Calculated properties

rVV10 gives monoclinic PdPt2TeS5 in Cm an electronic DOS in a window of about ±0.4 eV centered on the Fermi energy of 0.200 states/eV per atom, a G_VRH of 29.81 GPa, a Young's modulus (Voigt–Reuss–Hill average) of 72.96 GPa, a maximum phonon frequency at Γ (simulation cell) of 323.2 cm^-1, a ΔH_mix relative to Pt3TeS5 (Cm) and Pd3TeS5 (Cm) of -4.046 meV per atom and a ν_H of 0.224.
WC predicts that cubic PdCu4Sn in F-43m has a formation energy of -0.08 eV atom⁻¹.
PBEsol predicts that orthorhombic Pt3Au6ZnHg2 in Cmm2 (+2% biaxial strain in the (100) plane) has an atomic volume of 16.9 Å3/atom.
r2SCANh gives Cs2NaAuO in P4/mmm a calculated direct band gap of 1.611 eV.
PBEsol predicts that monoclinic Sc4HfTiIr6 in C2/m (+1% biaxial strain in the (100) plane, other dimensions held) (remark: without LO-TO splitting) has a highest Γ-point phonon frequency of 287 cm^-1.
In the lab, PdCoO2 (R-3m) shows a plasma energy of 0.285 eV (single crystal, along c, 295 K, polarized reflectance). PBEsol predicts that delafossite PdCoO2 in R-3m (remark: doubtful: two programs disagree under PBEsol) has a Drude plasma energy ħω_p along the c axis of 0.335 eV and a ρ_0λ along c of 1990 10⁻¹⁶ Ω m².
PBEsol predicts that ScZn3InO6 in R3m (at 8 GPa) (remark: without LO-TO splitting) has a highest Γ-point phonon frequency of 715 cm^-1.
PBEsol gives monoclinic Na2Sc2S3Te in C2 a static relative permittivity of 11.1.
r2SCAN predicts that LaPtIn3 in I4mm (-1% biaxial strain in the (001) plane) has a calculated band gap E_g of 0.00 eV.
r2SCAN predicts that Ga4CO4 in Cmc21 has a formation energy of -1.52 eV atom⁻¹.
LDA predicts that Nb2AgC in R-3m has a calculated band gap E_g of 0.00 eV.
r2SCAN gives cubic ScZrRuRh in F-43m an atomic volume of 16.9 Å3/atom.
HSE06 gives rhombohedral Ni5AuSn6 in R-3 an atomic volume of 17.8 Å3/atom.
r2SCAN0 predicts that tetragonal Ba2Mg2As2O in I4/mmm has a calculated direct band gap of 1.948 eV.
SevenNet-0 (machine-learned potential) gives orthorhombic LaCuPt2Zn2 in Cccm a θ_D from the mean sound velocity of 217.5 K.
optPBE-vdW gives tetragonal Ag2HgGeTe4 in I-42m (+1% biaxial strain in the (100) plane) an atomic volume of 34.0 Å3/atom.
HSEsol gives CuAl5 in I4/mcm a calculated band gap E_g of 0.00 eV.
r2SCAN gives tetragonal SrCaF4 in P4/mmm a lattice parameter a of 3.970 Å, a unit-cell parameter c of 5.654 Å, a crystal density of 3.796 g cm⁻³ and a mean NN distance of 2.411 Å.
HSE06 gives rhombohedral Ti3N in R-3c an electronic DOS in a window of about ±0.2 eV centered on the Fermi energy of 0.513 states/eV per atom.
Experiment gives KNi2Se2 (I4/mmm) at ambient pressure a = 3.904, c = 13.443 Å (diffraction). PBEsol predicts that tetragonal KNi2Se2 in I4/mmm (at 12 GPa) has a lattice parameter a of 3.752 Å, a unit-cell parameter c of 11.54 Å, a crystal density of 6.428 g cm⁻³, a mean NN distance of 2.449 Å, a smallest first-neighbour distance of nickel of 2.291 Å and a maximum first-shell bond length around nickel of 2.291 Å.
r2SCAN gives tetragonal NaInI4 in I-4 a formation energy of -1.07 eV atom⁻¹.
r2SCAN gives rhombohedral Ti3Cr2 in R-3m a formation energy of 0.11 eV atom⁻¹.
PET-OMat-S (machine-learned potential) gives Ge2BiGaSe5 in Cm (on the lattice of Ge2BiSbSe5) a wavenumber of the lowest-lying optical phonon at the Brillouin zone centre (negative if imaginary) of -128.8 cm^-1.
BEEF-vdW gives tetragonal HfMo5 in P4/mmm a wavenumber of the lowest-lying optical phonon at the Brillouin zone centre (negative if imaginary) of 82.60 cm^-1.
LDA predicts that Cu3Au-type TiIr3 has a wavenumber of the lowest-lying optical phonon at the Brillouin zone centre (negative if imaginary) of 135.5 cm^-1.
HSE12 gives triclinic V10NiPt in P-1 an electronic DOS in a window of about ±0.4 eV centered on the Fermi energy of 0.544 states/eV per atom.
PBEsol predicts that orthorhombic YSc2InN4 in Pmmm (remark: without LO-TO splitting) has a highest Γ-point phonon frequency of 606 cm^-1.
r2SCAN gives CaMg2CdO4 in Cmmm (+3% biaxial strain in the (001) plane) a maximum first-shell bond length around magnesium of 2.337 Å and a (001) out-of-plane strain of -1.749 %.
PET-MAD-S 1.6 (machine-learned potential) predicts that Au5In in P-6m2 has an elastic modulus C44 of 31.36 GPa, a ν_H of 0.430, a polycrystalline longitudinal sound velocity of 2.769 km s⁻¹, a speed of sound (shear waves, polycrystal) of 0.969 km s⁻¹ and a θ_D from the mean sound velocity of 123.7 K.
PBEsol predicts that Na2ThSb2 in P-3m1 (remark: without LO-TO splitting) has a highest Γ-point phonon frequency of 177 cm^-1.
r2SCAN+rVV10 predicts that YMoGe in P4/nmm has an electronic DOS in a window of about ±0.2 eV centered on the Fermi energy of 0.572 states/eV per atom, a spin polarization ratio near the Fermi energy of -47.97 % and a maximum site-projected spin moment of 0.170 μ_B.
r2SCAN+SOC gives hexagonal V4GaSnC2 in P-6m2 (on the lattice of V4GaGeC2) an electronic DOS in a window of about ±0.2 eV centered on the Fermi energy of 0.513 states/eV per atom.